Calculated properties

## NaBa2Pt3 (R-3m)
rev-vdW-DF2 results
volume: 22.5 Å³/atom

## Li5 N1 S1 (No. 109)
r2SCAN+rVV10 results
volume: 10.6 Å³/atom

## lead sulfite (PbSO3) (No. 11)
PBE results
volume: 15.5 Å³/atom
measured: volume = 14.77 Å³/atom (diffraction)

## Na2O (Fm-3m)
r2SCAN results
volume: 13.8 Å³/atom
measured: volume = 14.25 Å³/atom (diffraction)

## Al3PS3 (Cm)
r2SCAN+rVV10 results
volume: 21.2 Å³/atom

## Gd1 H4 Rh5 (No. 1)
r2SCAN results
volume: 11.3 Å³/atom

## MgV4O6 (C2/m)
r2SCAN+rVV10 results
volume: 9.9 Å³/atom

## h-magnesium oxide (No. 194)
r2SCAN+rVV10 results
volume: 10.9 Å³/atom
measured: MgO (Fm-3m): volume = 9.34 Å³/atom (300 K, diffraction)

## In1 Os1 Th1 (No. 62)
r2SCAN results
volume: 22.5 Å³/atom

## Hf1 In1 O6 Ta1 (No. 149)
HSE06 results
volume: 12.0 Å³/atom

## O4 Sc1 W1 (No. 30)
r2SCAN+U results
volume: 11.5 Å³/atom

## Y3Ni3AsP2 (P-62m)
PBE results
volume: 16.9 Å³/atom